Calculated properties

HfSiO4 in F-43m | PET-OMat-S (machine-learned potential) | volume per atom 23.3 Å3/atom [experiment: HfSiO4 (I41/amd): volume 10.73 Å³/atom (diffraction)]
rock-salt ZrN in Fm-3m | DFT-PBE | volume per atom 12.0 Å3/atom [experiment: volume 11.99 Å³/atom (diffraction)]
CInNb₂ MAX phase, +0.75% biaxial strain in the (11-20) plane | DFT (r2SCAN) | volume per atom 16.0 Å3/atom
HLi in Fm-3m, -1% biaxial strain in the (111) plane | DFT-PBEsol | volume per atom 7.7 Å3/atom [experiment: unstrained HLi (Fm-3m): volume 8.16 Å³/atom (diffraction)]
Co₄NbTi in Pmma, +0.8% biaxial strain in the (010) plane | PET-OMat-S (machine-learned potential) | volume per atom 12.6 Å3/atom
CoNi₃Si₈ in Cmmm | PET-OMat-S (machine-learned potential) | volume per atom 13.1 Å3/atom
Pb5STe4 in R3m | DFT-PBEsol | volume per atom 41.7 Å3/atom
SSe₇W₄ in Cm | PBE+D3(BJ) | volume per atom 19.6 Å3/atom
GeSn3O8 in Cmmm | PET-OMat-S (machine-learned potential) | volume per atom 11.9 Å3/atom
NbO₈Ti₂Zr in C222, +0.8% biaxial strain in the (010) plane | MACE-MPA-0 (machine-learned potential) | volume per atom 13.2 Å3/atom
BeCd4Se2Te3 in Cm | revTPSS | volume per atom 29.8 Å3/atom
NiAu in R-3m | PET-OMat-S (machine-learned potential) | volume per atom 14.5 Å3/atom
AsIn₂P in P-4m2, at 2 GPa | DFT-PBE | volume per atom 27.0 Å3/atom
Ga₃InP₃Sb in Pmm2 | DFT (r2SCAN) | volume per atom 23.5 Å3/atom
SeSn₂Te in R-3m | PET-OMat-S (machine-learned potential) | volume per atom 30.2 Å3/atom
Ag | EAM (force field) | volume per atom 17.1 Å3/atom [experiment: volume 16.87 Å³/atom (diffraction)]